PBEsol+SOC gives hexagonal Hf-Fe-Al compound Hf2Fe3Al (P63/mmc, No. 194) a density of states within about 0.4 eV of the Fermi energy of 0.678 states/eV per atom, a max. atomic spin moment ms of 1.410 Bohr magnetons and a largest single-atom μ_orb (magnitude) of 0.045 Bohr magnetons.
MACE-MPA-0 (machine-learned potential) gives a (110) slab of orthorhombic Mo-Pt compound MoPt (Pmma, No. 51) (4.6 Å thin film) a specific surface energy of 2.36 J/m^2.
BEEF-vdW gives Ga2SiO5 (Cmcm) a me* of 0.35 mₑ.
DFT-PBEsol gives Mn12Ge2SnSi (Fm-3) an excess enthalpy over a mechanical mixture of Pm-3 Mn6GeSi and Pm-3 Mn6GeSn of -22.34 meV atom⁻¹, a polycrystalline Poisson's ratio ν (Hill average) of 0.365, an aggregate compressional wave velocity VP of 6.059 km s⁻¹, an isotropic aggregate VS of 2.793 km s⁻¹ and a θD from elastic constants of 415.2 K.
DFT-PBEsol predicts that a (101) slab of tetragonal Sc-Cu-Sn compound Sc2Cu2Sn (P4/mbm, No. 127) (6.2 Å thin film) has a specific surface energy of 1.56 J/m^2.
DFT (r2SCAN) predicts that an Ir-for-Cu substitution in T′-CuLa2O4 (1 out of 5) (remark: doubtful: the run may have ended in a false, metastable or unconverged electronic or spin state) has a substitutional energy of 0.83 eV.
DFT-PBEsol predicts that cubic ordered Sr0.75Ca0.25Se (Pm-3m, No. 221) has a length of lattice vector a of 6.132 Å.
DFT (r2SCAN) gives a neutral Ni-on-Ga antisite (4-fold site) in tetragonal Y2Ni4Ga3Si (yttrium nickel gallium silicide) (P-4m2, No. 115) (30 atoms per supercell, pure elements as reference) a formation energy of 0.93 eV.
HISS gives cubic ZnPb3Se4 (zinc lead selenide) (Pm-3m, No. 221) a B0 of 56 GPa.
DFT (r2SCAN) predicts that orthorhombic PbB4O7 (Pmn21, No. 31) has a calculated widest band gap in the vicinity of the Fermi level of 4.802 eV and a calculated HOMO-LUMO gap of 4.802 eV.
r2SCAN+rVV10 predicts that a neutral In-on-Ni antisite in tetragonal Ni-Au-In compound NiAu2In (P4/mmm, No. 123) (32 atoms per supercell, pure elements as reference) has a formation energy of 0.48 eV.
DFT (r2SCAN) predicts that a neutral Zr-on-Mg antisite in MgZr3Ti2 (P4/mmm) (24-atom cell) has a mean outward NN displacement Δr around the defect of -0.041 Å and a largest host-atom relaxation distance of 0.061 Å.
DFT-PBEsol gives a Ta-for-Zr substitution in tetragonal Zr-Pd-Al compound Zr2Pd9Al (P4/mmm, No. 123) (1 out of 4) a substitutional energy of 1.18 eV.
mBEEF gives monoclinic CrP (chromium phosphide) (C2/c, No. 15) a calculated VBM–CBM gap of 0.00 eV.
SevenNet-l3i5 (machine-learned potential) gives neutral O at an interstitial site in tetragonal Mg-La-Sn compound MgLaSn (I4/mmm, No. 139) (30 atoms per supercell, pure elements as reference) a formation energy of -5.46 eV.
SCAN+rVV10 gives a neutral Mg-on-Sn antisite in Mg5Sn2 (C2/c) (28-atom cell, Mg-rich) (remark: doubtful: it includes the strain energy of another functional's geometry) a formation energy of 0.30 eV.
PBEsol+D3 gives Se3S5 (P1) (remark: doubtful) a hole effective mass (harmonic mean over directions) of 0.905 mₑ.
HISS gives N substituting for As (site 2 of 2) in In4P2AsSb (Amm2) (1 in 4) a calculated widest band gap in the vicinity of the Fermi level of 0.484 eV and a calculated HOMO-LUMO gap of 0.484 eV.
r2SCAN+rVV10 predicts that a Te-for-Ge substitution in orthorhombic CuGeO3 (Pmma, No. 51) (1 out of 6) (remark: not the ground state) has a total spin magnetic moment of the cell of 6 Bohr magnetons and a max. atomic spin moment ms of 0.710 Bohr magnetons.
As measured, Ba2LaRuO6 (P-1) has an ordered moment of 1.96 μB (powder, for Ru, neutron diffraction). r2SCAN+rVV10 gives Ba2LaRuO6 (P-1) (remark: not the ground state; doubtful: differences from other cells or methods may come from unequal k-meshes, smearings or other settings) a max. atomic spin moment ms of 1.819 Bohr magnetons.
r2SCAN+SOC gives BaMg2Ag2Ga2 (R-3m) (remark: doubtful: it includes the strain energy of another functional's geometry) a formation energy of -0.29 eV/atom.
hybrid DFT (HSE06) gives AuCu3-type Pb3U (Pm-3m, No. 221) (remark: not the ground state) a net magnetization of 0.69 μ_B/atom.
r2SCAN+SOC gives the (11-20) surface of RaO (P63/mmc) (11.6 Å film) a CBM depth below vacuum of 0.75 eV.
SOGGA predicts that an As-for-Zn substitution in ilmenite-type TiZnO3 (1 out of 8) has a total spin magnetic moment of the cell of 0.963 Bohr magnetons and a max. atomic spin moment ms of 0.201 Bohr magnetons.
DFT-PBEsol gives a neutral Al vacancy (site 2 of 2) in Ga4Al2NP5 (P3m1) (36-atom cell) (remark: doubtful: the moment doesn't fit the electron count, so bands are partly filled on this k-mesh) a total spin magnetic moment of the cell of 0.607 Bohr magnetons and a max. atomic spin moment ms of 0.104 Bohr magnetons.
BEEF-vdW gives an Y-for-Hf substitution in monoclinic TiHf2Se4Te2 (C2/m, No. 12) (1 out of 6) a density of states within about 0.4 eV of the Fermi energy of 0.295 states/eV per atom.
hybrid DFT (HSE06) gives a neutral Pt interstitial in Sr4PtAg (P4/mmm) (24-atom cell, from the pure elements) (remark: doubtful: it includes the strain energy of another functional's geometry) a formation energy of -2.12 eV.
DFT (r2SCAN) predicts that monoclinic CdCs2SbH (P21/m, No. 11) has a modulus of rigidity (Hill average) of 6.55 GPa, a polycrystalline Young's modulus (Hill) of 16.91 GPa, a polycrystalline Poisson's ratio ν (Hill average) of 0.290, an aggregate compressional wave velocity VP of 2.280 km s⁻¹, an isotropic aggregate VS of 1.239 km s⁻¹ and a θD from elastic constants of 121.4 K.
DFT (r2SCAN) predicts that a neutral Cd-on-Hg antisite (site 1 of 2) in monoclinic ordered Cd0.4Hg0.4Zn0.2S (Cm, No. 8) (50 atoms per supercell, pure elements as reference) has a formation energy of -1.20 eV.
DFT (r2SCAN) gives monoclinic TiTl2Cl2Br4 (C2/m, No. 12) a formation energy of -1.44 eV/atom.
DFT (LDA) predicts that triclinic ordered ReS0.5Se0.5Te (P-1, No. 2) has a me* of 1.25 mₑ.
DFT (r2SCAN) predicts that monoclinic LaCuO3 (lanthanum copper oxide) (P21/c, No. 14) has a hole effective mass (harmonic mean over directions) of 2.743 mₑ.